DFT-HSE06 run on Cu1 S4 Sb1 Tl2 (I-4) finished: calculated direct band gap = 1.64 eV, calculated band gap with SOC = 1.52 eV, calculated direct gap E_g,dir with spin-orbit coupling included = 1.59 eV
r2SCAN+rVV10 run on Au1 Ba1 Gd1 Se3 (Cmcm) finished: cell volume per atom = 26.7 Å³ per atom; vs measured: volume 26.25 Å³/atom (diffraction)
DFT-r2SCAN run on Ge1 Ir1 Mn1 Ti1 (F-43m) finished: formation energy = -0.50 eV atom⁻¹
r2SCAN + spin-orbit coupling run on NbN2F5 (Imm2) finished: valence-band spin splitting = 0.00 meV, spin splitting Δ_CB = 0.00 meV